GGA-PBEsol predicts that an Au-for-Cu substitution in Ti2Cu (space group I4/mmm) (11.1% Au substitution) has a density of states within about 0.4 eV of the Fermi energy of 0.765 states/eV per atom.
PET-OMat-S (machine-learned potential) gives Ge5C3 (space group P-43m) a VRH shear modulus G of 88.96 GPa, a Hill Young's modulus EH of 215.8 GPa, a C11 of 215.0 GPa, a C12 of 80.23 GPa, a C44 of 107.1 GPa and a highest Γ-point phonon frequency of the simulation cell of 593.9 1/cm.
GGA-PBEsol gives substitutional Sb (site 2 of 2) in elemental selenium (space group C2) (+2% biaxial strain in the (11-20) plane, 1/24 doping) an energy of substitution of -0.12 eV.
MACE-MPA-0 (machine-learned potential) gives the PtNiGe2(100) surface (space group Pmn21) (5.3 Å thick film) a surface energy γ of 1.17 J m-2.
GGA-PBEsol gives the (110) surface of ScZrGa2 (space group Pmmm) (4.8 Å film) an avg. NN distance rNN of 2.855 angstrom, a slab thickness between the outermost nuclei of 2.525 angstrom and a shortest nearest-neighbor distance of 2.824 angstrom.
MACE-MPA-0 (machine-learned potential) predicts that InSn3 (space group I4/mmm) (remark: doubtful: it relaxed to a cell whose proportions differ from the given one's by over 8%) has a formation enthalpy of 0.03 eV/atom.
GGA-PBEsol gives a neutral Ga vacancy (site 1 of 4) in Ga4AlAs5 (space group Cm) (30-atom cell) an average outward movement of the atoms coordinating the defect site of -0.290 angstrom and a largest host-atom relaxation distance of 0.331 angstrom.
MACE-MPA-0+D3(BJ) (machine-learned potential) gives Ga2Al2SiO8 (space group C2/m) a VRH shear modulus G of 97.71 GPa, a Hill Young's modulus EH of 246.9 GPa, a Poisson's ratio from the Hill-averaged bulk and shear moduli of 0.263, a polycrystalline longitudinal elastic wave velocity vl of 8.254 km/s, a vt (polycrystal) of 4.678 km/s and a Debye temperature ΘD from the average sound velocity of 718.9 K.
GGA-PBE gives the LaMnAs(100) surface (space group P4/nmm) (6.0 Å thick film) (remark: doubtful) a work function φ of 2.61 eV.
rev-vdW-DF2 gives a Fe-for-Mo substitution in 3R-molybdenum(IV) telluride (space group R3m) (25% Fe substitution) a M_tot per cell of 2 μB and a highest spin moment of any atom of 1.938 μB.
PBE+D3(BJ) predicts that 2H-TaS2 (space group P63/mmc) has an a of 3.301 angstrom, a unit cell dimension c of 12.03 angstrom, a ρ of 7.170 g/cc, an avg. NN distance rNN of 2.467 angstrom and an average spacing between adjacent layers of 6.016 angstrom. Experimentally, it has a = 3.315, c = 12.1 Å (2H(a)) and a density of 6.86 g/cm³ (hexagonal).
GGA-PBE gives rock-salt cadmium monoxide a mean atomic volume of 13.6 Å^3/atom. As measured, it has a volume of 12.95 Å³/atom (diffraction).
GGA-PBEsol gives the MgFeF4(010) surface (space group Cmmm) (13.7 Å thick film) a highest spin moment of any atom of 3.613 μB.
GGA-PBEsol predicts that a neutral As vacancy (site 2 of 2) in Al5P2As3 (space group Imm2) (30-atom cell) (remark: doubtful: the moment doesn't fit the electron count, so bands are partly filled on this k-mesh) has a computed largest gap near EF of 0.607 eV and a computed energy gap between occupied and unoccupied states of 0.000 eV.
GGA-PBEsol predicts that Li2InGa2As (space group P3m1) has a density of states within about 0.4 eV of the Fermi energy of 0.260 states/eV per atom.
GGA-PBE gives Li2ZnOSe (space group P4/mmm) an a of 3.977 angstrom and a unit cell dimension c of 4.067 angstrom.
WC gives BeZn5O6 (space group P31m) a computed largest gap near EF of 1.114 eV and a computed energy gap between occupied and unoccupied states of 1.114 eV.
PW91 gives a two-dimensional (2D) nanosheet of Ge4Te3Se a computed largest gap near EF of 0.870 eV and a computed energy gap between occupied and unoccupied states of 0.870 eV.
GGA-PBE gives the zinc-blende gallium monophosphide(110) surface (space group F-43m) (9.7 Å thick film) a surface energy γ of 0.75 J m-2. In experiments on it, the surface energy is 0.94 J/m² ((110) face, fracture energy, fracture experiments).
GGA-PBEsol gives the ZrGeSi(010) surface (space group Fdd2) (9.1 Å thick film) (remark: doubtful: it includes the strain energy of another functional's geometry) a surface energy γ of 1.79 J m-2.
GGA-PBEsol gives a neutral native Ge interstitial in germanium (space group P-3m1) (36-atom supercell at +1.5% (0001) epitaxial strain) a largest host-atom relaxation distance of 0.104 angstrom.
HSE03 predicts that Y2TaNbO8 (space group C2) has a computed largest gap near EF of 4.959 eV and a computed energy gap between occupied and unoccupied states of 4.959 eV.
HSE06 gives a Bi-for-Sc substitution in LuSc2F9 (space group Cmmm) (site fraction 1/4) a computed largest gap near EF of 7.440 eV and a computed energy gap between occupied and unoccupied states of 7.440 eV.
HSE06@PBE gives InGa2Al2N5 (space group Cm) a computed largest gap near EF of 2.804 eV and a computed energy gap between occupied and unoccupied states of 2.804 eV.
GGA-PBEsol predicts that Al2PAs (space group Pmn21) (remark: without LO-TO splitting) has a maximum zone-center phonon frequency (no LO-TO splitting) of 427 1/cm.
GGA-PBE predicts that a neutral In-on-Al antisite (site 1 of 2) in Sc2In3Al3N8 (space group Cmm2) (32-atom cell, from the pure elements) has an E_f of 2.81 eV.
GGA-PBEsol gives the NbWMo2(010) surface (space group Cmmm) (9.0 Å thick film) an avg. NN distance rNN of 2.684 angstrom, a slab thickness between the outermost nuclei of 6.799 angstrom and a shortest nearest-neighbor distance of 2.648 angstrom.
GGA-PBE gives zirconium titanate (space group P2/c) a computed band gap Eg of 2.75 eV. As measured, ZrTiO4 (alloy, Pbcn) has a band gap of 3.65 eV (diffuse reflectance at room temperature).
B3LYP predicts that sinoite (disilicon dinitride oxide) has a computed largest gap near EF of 6.902 eV and a computed energy gap between occupied and unoccupied states of 6.902 eV.
PET-OMAD-S (machine-learned potential) gives the GaAlAsSb(11-20) surface (space group P3m1) (6.3 Å thick film) a surface energy γ of 0.53 J m-2.
GGA-PBEsol gives the Ce2NiSi3(11-20) surface (space group P-6m2) (8.1 Å thick film) an avg. NN distance rNN of 2.483 angstrom, a slab thickness between the outermost nuclei of 6.215 angstrom and a shortest nearest-neighbor distance of 2.279 angstrom.
WC gives the rock-salt titanium(III) nitride(001) surface (12.6 Å thick film) a density of states within about 0.2 eV of the Fermi energy of 0.351 states/eV per atom.